Calculated properties

| Crystal | Space group | System | Method | Remark | Result | measured |
|---|---|---|---|---|---|---|
| BiNbSe$_{4}$ | #10 | - | DFT-LDA | - | density of states within about 0.2 eV of the Fermi level 0.203 states/eV per atom | - |
| Ge$_{2}$Si | #139 | - | DFT (PBEsol) | doubtful: it includes the strain energy of another functional's geometry | energy relative to the Pmn21 structure 327.7 meV/atom | - |
| In2Te5 | I4/m | - | DFT (PBEsol) | doubtful | static dielectric constant 24.7 | - |
| Li$_{2}$SrTa$_{2}$O$_{7}$ | #139 | ε$_{biax}$ = +2.4% in the (001) plane, all other strains zero | HSE03 | - | computed smallest direct gap 3.805 eV | Li2SrTa2O7 (Cmcm): optical gap = 3.9 eV (roughly, at an unstated temperature, by diffuse reflectance, on a powder) |
| ordered Ga$_{0.5}$In$_{0.5}$N | #156 | at 0.5 GPa | DFT (PBE) | - | lowest optical phonon at the zone centre (negative if imaginary) 105.5 cm⁻¹ | - |
| NaNdBiI | #123 | - | MACE-MPA-0 (machine-learned potential) | - | shear modulus (Hill average) 16.35 GPa; Young's modulus (Hill average) 42.49 GPa; elastic constant C11 60.47 GPa; elastic constant C12 36.03 GPa; elastic constant C13 15.73 GPa; elastic constant C33 63.17 GPa | - |
| CdZnSe2 | P3m1 | +1% biaxial strain in the (0001) plane | Stillinger-Weber (force field) | - | energy relative to the unstrained cell 2.027 meV/atom; mean in-plane stress, positive in tension 1.280 GPa | - |
| Al$_{5}$P$_{3}$N$_{2}$ | #160 | - | DFT (PBE) | - | formation energy -0.61 eV per atom | - |